| Formula | Space group | System | observed | Functional | Remark | Result |
|---|---|---|---|---|---|---|
| K6Cl5I | Cmmm | - | - | PBEsol | - | volume 32.5 Å³/atom |
| TiN | P63/mmc | on the lattice of MoN | unstrained TiN (phase not stated): band gap = 0 eV (metallic, no gap) | vdW-DF-cx | - | computed band gap 0.00 eV |
| cubic MoC | Fm-3m | - | - | PBE | - | volume 10.4 Å³/atom |
| Cd1 Se1 | P63/mmc | - | Cd1 Se1 (P63mc): volume = 28.05 Å³/atom (diffraction) | PBEsol | - | volume 22.8 Å³/atom |
| Y2Ti2O5S2 | I4/mmm | at 4 GPa | Y2Ti2O5S2 (I4/mmm) at ambient pressure: band gap = 1.9 eV | rev-vdW-DF2 | - | computed band gap 0.75 eV |
| Ge1 Ta2 | P-3m1 | - | - | MACE-MPA-0 (machine-learned potential) | - | volume 17.8 Å³/atom |
| Ga2 N1 P1 | Ima2 | Ima2 site ordering | - | PBEsol | - | density 4.944 g/cm³; mean distance to the nearest neighbour 2.072 Å; lattice constant a 7.011 Å; lattice constant b 7.066 Å; lattice constant c 10.00 Å |
| Hf1 Nb1 O8 Si2 | P2 | - | - | LAK | doubtful: it includes the strain energy of another functional's geometry | energy of formation -2.86 eV/atom |